Simulation summary

crystal	symmetry	system	functional	remark	result	expt.
CdZn3S4	P-43m	-	DD-RSH-CAM with spin-orbit coupling	-	theoretical band-gap energy 3.57 eV	Cd0.25Zn0.75S (alloy, P63mc): band gap 3.2 eV (film, optical absorption)
orthorhombic perovskite barium zirconium sulfide	-	-	r2SCAN	-	D_calc 4.29 g/cm3; decomposition energy ΔEd (compound minus competing phases) -26 meV per atom; cohesive energy per atom 5.46 eV per atom	-
Nb2NiSe4 (niobium nickel selenide)	P-3m1, no. 164	(0001) surface	r2SCAN+rVV10	-	work function 5.55 eV	-
lithium oxychloride	Pm-3m, no. 221	-	r2SCAN+rVV10	-	D_calc 2.13 g/cm3; decomposition energy ΔEd (compound minus competing phases) 24 meV per atom; cohesive energy per atom 3.83 eV per atom	-
intermetallic Ag5Hg	Cmmm, no. 65	(001) surface	r2SCAN+rVV10	-	surface energy per unit area 1.19 J/m2	-
CaNi4Zn	Cmmm	-	r2SCAN+rVV10	-	V/N 13.7 Å³ per atom	-
pyrochlore Mn2Gd2O7	-	(211) surface	r2SCAN	-	NH3 adsorption energy at a metal or metalloid cation site -1.18 eV	-
AgCd2AlTe4 (silver cadmium aluminum telluride)	I-4, no. 82	(110) surface	r2SCAN+rVV10	may be polar	surface energy per unit area 0.46 J/m2	-
lanthanum hafnate	P21, no. 4	-	HSE06	-	theoretical lowest direct bandgap 5.99 eV; D_calc 7.90 g/cm3; decomposition energy ΔEd (compound minus competing phases) 44 meV per atom	La2Hf2O7 (pyrochlore, Fd-3m): density 7.84 g/cm³
AlCrO3 (aluminum chromium oxide)	P21/m, no. 11	(001) surface	r2SCAN+U+rVV10	-	VBM depth below vacuum 6.37 eV	-
intermetallic Mn3Fe	P4/mmm, no. 123	-	r2SCAN	-	maximum local magnetic moment 3.78 Bohr magnetons; net magnetization 1.10 T; Fermi-level spin polarization magnitude 76 %; ferromagnetic stabilization energy relative to the lowest competing magnetic order -156 meV per magnetic atom	-
Sc2MgSi2 (scandium magnesium silicide)	P4/mbm, no. 127	-	r2SCAN	-	bulk elastic modulus 91 GPa	-
Ta3V7Si6 (tantalum vanadium silicide)	P-62m, no. 189	-	r2SCAN	-	magnetic moment 0.20 Bohr magnetons per atom	-
sodium hexafluoronickelate(III)	P21/c, no. 14	-	r2SCAN	-	heat of formation -2.61 eV per atom	-
CdAg2GeTeSe3	P1, no. 1	-	HSE06	-	theoretical lowest direct bandgap 1.19 eV	-
intermetallic ScCoAl	Cmcm, no. 63	-	r2SCAN	-	bulk elastic modulus 112 GPa	-
barium tetragermanate	P321, no. 150	neutral missing O atom, O-rich growth conditions	HSE06	-	formation energy E_f 3.47 eV	-
dicobalt silicide	Pnma, no. 62	(013) surface, slab: large	learned potential, on a structure that it relaxed and DFT didn't	-	O adsorption energy from a machine-learned potential (geometry optimized with that potential, not DFT) -0.50 eV	-
Mg2ZnS3	Cc	(010) surface	band alignment (HSE06, as a correction to r2SCAN+rVV10)	-	barrier height min(Φe, Φh) from GaAs at the HSE06 level 0.92 eV; HSE06 hole injection barrier from GaAs at the lowest-energy surface 1.79 eV; HSE06 conduction band offset relative to GaAs for the most stable surface 0.92 eV	-
intermetallic YPdGa2	Cmcm, no. 63	(021) surface	r2SCAN+rVV10	-	surface energy per unit area 1.64 J/m2	-
Ag4Hg3Sn2Se9 (silver mercury tin selenide)	P1, no. 1	(1-10) surface	r2SCAN	perhaps lowered by a distortion	surface energy per unit area 0.27 J/m2	-
VMo7S16 (vanadium molybdenum sulfide)	P-6m2, no. 187	-	r2SCAN+rVV10	-	magnetic moment 0.00 Bohr magnetons per atom	-
Sc3WO7	C2221	(001) surface	r2SCAN	-	surface energy per unit area 0.99 J/m2	-
HfZr4C5 (hafnium zirconium carbide)	I4/mmm, no. 139	(110) surface	r2SCAN	-	work function 4.07 eV	-